{"compound": "delafossite CuO2Sc", "space_group": "R-3m", "observed": "a = 3.216, c = 17.089 Å (3-layer polytype, diffraction)", "method": "DFT-PBEsol", "unit cell dimension a [angstrom]": 3.207, "unit cell dimension c [angstrom]": 16.98, "density ρ [g/cc]": 4.627, "mean nearest-neighbour distance [angstrom]": 1.890, "shortest Cu nearest-neighbour distance [angstrom]": 1.817, "maximum first-shell Cu–neighbour separation r_max [angstrom]": 1.817}